Calculations on beryllium monoxide (BeO) in P42/mnm, no. 136 with G0W0+BSE yield a BSE refractive index at 589 nm of 1.719. As measured, BeO (hexagonal, P63mc) has a refractive index of 1.719 (293 K). With HSE06+BSE, we obtain for Be2ZnCdS4 in Pm (on the lattice of Be2ZnCdSe4) a BSE refractive index at 589 nm of 2.582. Calculations on BeS in P42/mnm (+4.5% biaxial strain in the (001) plane) with HSE06+BSE yield a BSE refractive index at 589 nm of 2.396. Calculations on 2H-AgGaO2 in P63/mmc with HSE06+BSE yield a BSE refractive index at 589 nm of 2.500. Calculations on AlAsHNa in P63mc, no. 186 (+2% uniaxial strain parallel to [11-20]) with G0W0+BSE yield a BSE refractive index at 589 nm of 2.820. Calculations on cubic gallium mononitride with HSE06+BSE yield a BSE refractive index at 589 nm of 2.561. Measurements on GaN (F-43m) find a refractive index of 2.5 (zincblende, at 413 nm). Calculations on hexagonal barium dibromide in P-62m, no. 189 with G0W0+BSE yield a BSE refractive index at 589 nm of 1.967. Experimentally, BaBr2 (Pnma) has a refractive index of 1.75 (at 589 nm, 298 K). With HSE06+BSE, we obtain for rocksalt strontium monosulfide a BSE refractive index at 589 nm of 2.381. In the lab, SrS (Fm-3m) shows a refractive index of 2.107 (at 589 nm, 298 K). Calculations on AlInO3 in R3m, no. 160 (+1.5% uniaxial strain parallel to [11-20]) with HSE06+BSE yield a BSE refractive index at 589 nm of 1.982. Calculations on barium aluminum oxide (BaAl2O4) in P6322, no. 182 with HSE06+BSE yield a BSE refractive index at 589 nm of 1.793. Measurements on BaAl2O4 (P63) find a refractive index of 1.683 (at 589 nm). With HSE06+BSE, we obtain for KLaO4RbY in P2/m, no. 10 a BSE refractive index at 589 nm of 1.997. Calculations on Sr2SiO4 in I4/mmm with HSE06+BSE yield a BSE refractive index at 589 nm of 2.002. Experimentally, Sr2SiO4 (P21/c) has a refractive index of 1.732 (at 589 nm, middle principal value, immersion). With HSE06+BSE, we obtain for NaLuO2 in P63/mmc (+2% uniaxial strain along [1-100]) a BSE refractive index at 589 nm of 1.996. Calculations on ordered Sr0.25Ca0.75O in Pm-3m, no. 221 with HSE06+BSE yield a BSE refractive index at 589 nm of 1.962. With G0W0+BSE, we obtain for ordered Zr0.5Ti0.5GeO4 in Immm, no. 71 a BSE refractive index at 589 nm of 2.237. With HSE06+BSE, we obtain for silver thioaluminate (AgAlS2) in P3m1, no. 156 (under biaxial strain of -2.4% in the (11-20) plane) a BSE refractive index at 589 nm of 2.965. Experimentally, unstrained AgAlS2 (chalcopyrite, I-42d) has a refractive index of 2.3. With HSE06+BSE, we obtain for ordered FrBa0.5Sr0.5F3 in Fm-3m, no. 225 a BSE refractive index at 589 nm of 1.565. Calculations on BiNa2O6Ta in R3, no. 146 with HSE06+BSE yield a BSE refractive index at 589 nm of 2.474. Calculations on BaSrCa2O2Se2 in P3m1 (on the lattice of BaSrCa2O2S2) with HSE06+BSE yield a BSE refractive index at 589 nm of 2.299. With HSE06+BSE, we obtain for AtH4N in P-43m, no. 215 a BSE refractive index at 589 nm of 2.206. Calculations on ordered Sc0.25Ga0.25Al0.5N in Pm, no. 6 (under biaxial strain of -1% in the (100) plane) with HSE06+BSE yield a BSE refractive index at 589 nm of 2.425. With HSE06+BSE, we obtain for ordered LaOBr0.5I0.5 in P4mm, no. 99 a BSE refractive index at 589 nm of 2.183. With HSE06+BSE, we obtain for CN in Pnnm, no. 58 (-0.5% uniaxial strain parallel to [010]) a BSE refractive index at 589 nm of 2.276. Experimentally, CN (Pbca) has a refractive index of 1.462 (film, at 670 nm, 100 K, two-laser interferometry). With HSE06+BSE, we obtain for yttrium monoaluminate (YAlO3) in R-3c, no. 167 (under biaxial strain of -1.2% in the (0001) plane) a BSE refractive index at 589 nm of 2.080. Measurements on unstrained YAlO3 (Pnma) find a refractive index of 1.95 (298 K, Ce-activated).